{"compound": "Nb5C6", "space_group": "P63/mcm", "method": "PET-OMat-S (machine-learned potential)", "remark": "without LO-TO splitting", "highest zone-center phonon [cm-1]": 679}
{"compound": "ScNbSn4", "space_group": "I422", "method": "PET-OMat-S (machine-learned potential)", "remark": "without LO-TO splitting", "highest zone-center phonon [cm-1]": 267}
{"compound": "Al4PAs2Sb", "space_group": "Pm", "system": "-2.25% (010) biaxial strain, out-of-plane dimension fixed", "method": "DFT-PBEsol", "remark": "without LO-TO splitting", "highest zone-center phonon [cm-1]": 440}
{"compound": "2H-TaS2", "space_group": "P63/mmc", "observed": "highest zone-centre phonon = 400 cm⁻¹ (2H, Raman spectroscopy)", "method": "PBE+D3(BJ)", "remark": "without LO-TO splitting", "highest zone-center phonon [cm-1]": 400}
{"compound": "Tl2ClBr", "space_group": "P4/mmm", "method": "DFT (LDA)", "remark": "without LO-TO splitting", "highest zone-center phonon [cm-1]": 146}
{"compound": "B1 HfN", "method": "MACE-MPA-0 (machine-learned potential)", "remark": "without LO-TO splitting", "highest zone-center phonon [cm-1]": 397}
{"compound": "Pb3Zr2S7", "space_group": "I4/mmm", "method": "SevenNet-0 (machine-learned potential)", "remark": "without LO-TO splitting", "highest zone-center phonon [cm-1]": 361}
{"compound": "ReO3-type WO3", "system": "under biaxial strain of -0.5% in the (001) plane", "method": "PET-OMat-S (machine-learned potential)", "remark": "without LO-TO splitting", "highest zone-center phonon [cm-1]": 646}
{"compound": "W3Mo5", "space_group": "Cmm2", "method": "EAM (force field)", "remark": "without LO-TO splitting", "highest zone-center phonon [cm-1]": 277}
{"compound": "WMo2", "space_group": "P-3m1", "system": "under biaxial strain of -1% in the (0001) plane", "method": "DFT-r2SCAN", "remark": "without LO-TO splitting", "highest zone-center phonon [cm-1]": 251}
{"compound": "NbTaC2", "space_group": "P4/mmm", "method": "AM05", "remark": "without LO-TO splitting", "highest zone-center phonon [cm-1]": 624}
{"compound": "ScGe2TaS6", "space_group": "Fm-3m", "method": "PET-OMat-S (machine-learned potential)", "remark": "without LO-TO splitting", "highest zone-center phonon [cm-1]": 479}
{"compound": "InAl2F9", "space_group": "P4/mmm", "method": "PET-MAD-S 1.6+D3(BJ) (machine-learned potential)", "remark": "without LO-TO splitting", "highest zone-center phonon [cm-1]": 870}
{"compound": "SnGeSeTe", "space_group": "Pmm2", "method": "DFT (LDA)", "remark": "without LO-TO splitting", "highest zone-center phonon [cm-1]": 164}
{"compound": "VNiSi", "space_group": "F-43m", "method": "PET-OMat-S (machine-learned potential)", "remark": "without LO-TO splitting", "highest zone-center phonon [cm-1]": 334}
{"compound": "K3SbO4", "space_group": "I-43m", "method": "DFT-PBEsol", "remark": "without LO-TO splitting", "highest zone-center phonon [cm-1]": 678}
{"compound": "MnRuPtPd", "space_group": "Pmmm", "method": "MACE-MPA-0 (machine-learned potential)", "remark": "not the ground state; without LO-TO splitting", "highest zone-center phonon [cm-1]": 193}
{"compound": "zinc-blende GaP", "space_group": "F-43m", "observed": "highest zone-centre phonon = 367 cm⁻¹ (zinc blende, Raman spectroscopy)", "method": "DFT-PBE", "remark": "without LO-TO splitting", "highest zone-center phonon [cm-1]": 345}
{"compound": "CaLaAlO4", "space_group": "I4mm", "system": "on the lattice of SrLaAlO4", "method": "SevenNet-l3i5 (machine-learned potential)", "remark": "without LO-TO splitting", "highest zone-center phonon [cm-1]": 611}
{"compound": "LaTi2AlO6", "space_group": "Pmn21", "method": "MACE-MPA-0 (machine-learned potential)", "remark": "without LO-TO splitting", "highest zone-center phonon [cm-1]": 606}
{"compound": "Al2NP", "space_group": "P-6m2", "method": "DFT (LDA)", "remark": "without LO-TO splitting", "highest zone-center phonon [cm-1]": 725}
{"compound": "TaHg3", "space_group": "Pm-3m", "method": "DFT-r2SCAN", "remark": "without LO-TO splitting", "highest zone-center phonon [cm-1]": 130}
{"compound": "B1 CdO", "observed": "highest zone-centre phonon = 262 cm⁻¹ (rocksalt, infrared measurements)", "method": "TPSS", "remark": "without LO-TO splitting", "highest zone-center phonon [cm-1]": 262}
{"compound": "In4PAs3", "space_group": "Pm", "method": "PET-OMAD-S (machine-learned potential)", "remark": "without LO-TO splitting", "highest zone-center phonon [cm-1]": 298}
{"compound": "GaAlAsSb", "space_group": "P3m1", "system": "ε = +1.6% along [0001], all other strain components zero", "method": "DFT (LDA)", "remark": "without LO-TO splitting", "highest zone-center phonon [cm-1]": 325}
{"compound": "Fe2Co2Pt3", "space_group": "I4mm", "method": "EAM (force field)", "remark": "doubtful: it relaxed to a cell whose proportions differ from the given one's by over 8%; without LO-TO splitting", "highest zone-center phonon [cm-1]": 289}
{"compound": "Ta2Nb2V3N7", "space_group": "C2/m", "method": "PET-OMAD-S (machine-learned potential)", "remark": "without LO-TO splitting", "highest zone-center phonon [cm-1]": 653}
{"compound": "Sb2Te2ClI", "space_group": "P3m1", "method": "PBE+D3(BJ)", "remark": "without LO-TO splitting", "highest zone-center phonon [cm-1]": 201}
{"compound": "NaLuO2", "space_group": "I41/amd", "system": "under biaxial strain of +0.75% in the (001) plane", "method": "DFT-PBE", "remark": "without LO-TO splitting", "highest zone-center phonon [cm-1]": 437}
{"compound": "Eu3STe2", "space_group": "P-3m1", "method": "DFT-PBE", "remark": "without LO-TO splitting", "highest zone-center phonon [cm-1]": 189}
{"compound": "InScGaAlSe6", "space_group": "R3", "method": "SevenNet-0 (machine-learned potential)", "remark": "without LO-TO splitting", "highest zone-center phonon [cm-1]": 270}
{"compound": "MgHgO2", "space_group": "P3m1", "method": "DFT-PBE", "remark": "without LO-TO splitting", "highest zone-center phonon [cm-1]": 548}